Computed values

| formula | symmetry | case | measured | functional | result |
|---|---|---|---|---|---|
| trigonal tellurium | - | +0.8% (0001) biaxial strain | unstrained Te (P3121): volume = 34.00 Å³/atom (diffraction) | r²SCAN+D3(BJ)-ATM | average volume per atom 35.1 Å^3/atom |
| MnP-type nickel monosilicide | - | +2% (001) biaxial strain | unstrained NiSi (Pnma): volume = 12.09 Å³/atom (diffraction) | DFT (r2SCAN) | average volume per atom 12.2 Å^3/atom |
| AlGa₇P₆Sb₂ | #6 | -2% (001) biaxial strain | - | GFN1-xTB (tight binding) | ΔE vs. the undeformed cell 6.976 meV atom⁻¹; mean in-plane stress (negative in compression) -2.413 GPa |
| GeSc₄Te₇ | #164 | -0.8% (0001) biaxial strain | - | rev-vdW-DF2 | average volume per atom 28.9 Å^3/atom |